According to DFT-r2SCAN, Ho2Rh12As7 in P-3 has a V/N of 15.7 Å³/atom.

According to r²SCAN+D4, Sb2Te3 (antimony telluride) in C2/m has a V/N of 33.8 Å³/atom. As measured, Sb2Te3 (R-3m) has a volume of 31.97 Å³/atom (302 K, diffraction).

According to DFT-HSE06, Ca2Y2O5 in Cmce has a V/N of 12.9 Å³/atom.

At the DFT-r2SCAN level, Ti3Nb3Sn2 in R32 (no spin) shows a V/N of 18.3 Å³/atom.

At the DFT-r2SCAN level, YAlS3 in Pnma shows a V/N of 21.1 Å³/atom.

At the DFT-r2SCAN level, Sc4GaS3 in I4/mmm shows a V/N of 18.6 Å³/atom.

At the DFT-r2SCAN level, MnSc2Se4 in Fd-3m shows a V/N of 24.6 Å³/atom.

At the DFT-r2SCAN level, Ta4FeGa in P3m1 shows a V/N of 16.3 Å³/atom.

According to rev-vdW-DF2, Nb2AuAl3 in P4/mmm has a V/N of 16.5 Å³/atom.

According to DFT-r2SCAN, Pt5ZnAs in P4/mmm has a V/N of 15.7 Å³/atom.

According to DFT-r2SCAN, CdBeO2 in I-42d has a V/N of 10.3 Å³/atom.

According to DFT-r2SCAN, Ho3PS2 in Immm has a V/N of 21.1 Å³/atom.

According to r²SCAN+rVV10, Pt5Ag7 in P-3m1 has a V/N of 15.9 Å³/atom.

According to r²SCAN+U+rVV10, wolframite-type manganese molybdate has a V/N of 11.3 Å³/atom. Experiment gives MnMoO4 (C2/m) a volume of 14.23 Å³/atom (diffraction).

According to DFT-r2SCAN, BaMg5Ga3 in Cmcm has a V/N of 24.4 Å³/atom.

According to r²SCAN+rVV10, YMnGe in Pnma has a V/N of 19.8 Å³/atom. As measured, YMnGe (Pnma) has a volume of 19.69 Å³/atom (diffraction).